First-principles data

Within DFT (PBE), ordered Cd0.25Zn0.75O in P3m1 (-0.75% biaxial strain in the (0001) plane) is found to have a V/N of 13.4 Å^3/atom.

Within r2SCAN meta-GGA, Y2MnCoPb2 in P-4m2 is found to have a net magnetic moment μ of 0.85 μ_B/atom.

Within SevenNet-0 (machine-learned potential), GeZnTe2 in R-3m (remark: without LO-TO splitting) is found to have an ω_max(Γ) of 141 1/cm.

Within DFT (PBE), Ag5AuIn2 in C222 (+1.6% uniaxial strain along [010], other dimensions held) (remark: doubtful: the k-mesh, or the interpolation on it, may be too coarse) is found to have a D(E) averaged from about 0.2 eV below to about 0.2 eV above EF of 0.293 states/eV per atom.

Within SevenNet-l3i5 (machine-learned potential), BaSr2Ru3O9 in Cmmm is found to have an E_form of -1.72 eV per atom.

When C (Fd-3m) is measured, the volume is 5.67 Å³/atom (303 K, diffraction). cubic diamond (carbon) was studied in WC, where its V/N equals 5.8 Å^3/atom.

When AgI (F-43m) is measured, the volume is 34.31 Å³/atom (diffraction). AgI in F-43m was studied in DFT (PBE), where its V/N equals 36.3 Å^3/atom.

β-brass (CuZn) (at 2.5 GPa) was studied in DFT (PBE), where its D(E) averaged from about 0.2 eV below to about 0.2 eV above EF equals 0.249 states/eV per atom, its mean Fermi velocity ⟨vF⟩ equals 13.45 10⁵ m/s, its direction-averaged ωp equals 9.641 eV and its directionally averaged resistivity–mean free path product equals 7.169 10⁻¹⁶ Ω m².